DFT results

A Bi_S center (site 5 of 6) in trigonal HgZn5S6 (P3m1) (site fraction 1/24) was studied in HSE, where its calculated largest E_g near the Fermi energy equals 0.691 eV and its calculated energy separation between the highest filled and lowest empty states equals 0.000 eV.

Within r²SCAN, a Hg_Bi center in cubic Bi4Si3O12 (I-43d) (site fraction 1/8) is found to have a calculated largest E_g near the Fermi energy of 3.006 eV and a calculated energy separation between the highest filled and lowest empty states of 0.000 eV. Experiment gives undoped Bi4Si3O12 (I-43d) an optical gap of 4.35 eV (single crystal, transmission cut-off wavelength).

orthorhombic Ga3PAs2 (C222_1) was studied in r²SCAN+D3(BJ), where its calculated largest E_g near the Fermi energy equals 1.390 eV and its calculated energy separation between the highest filled and lowest empty states equals 1.390 eV.

A neutral Vac_Cl center in orthorhombic Rb2PdF2Cl2 (Pmm2) (28-atom supercell) was studied in HSE (remark: doubtful), where its calculated largest E_g near the Fermi energy equals 2.531 eV.

Within AM05, a Si_Bi center in tetragonal zircon BiVO4 (I4_1/amd) (site fraction 1/6) is found to have a calculated largest E_g near the Fermi energy of 2.146 eV and a calculated energy separation between the highest filled and lowest empty states of 0.267 eV.

Hf2ZrTiO8 (P-42m) was studied in DD-r²SCANH, where its calculated largest E_g near the Fermi energy equals 5.728 eV and its calculated energy separation between the highest filled and lowest empty states equals 5.728 eV.

Rb2NaTlF6 (Fm-3m) was studied in HSE, where its calculated largest E_g near the Fermi energy equals 5.702 eV and its calculated energy separation between the highest filled and lowest empty states equals 5.702 eV.

K3ScV2O8 (P-3m1) was studied in HSE, where its calculated largest E_g near the Fermi energy equals 4.719 eV and its calculated energy separation between the highest filled and lowest empty states equals 4.719 eV.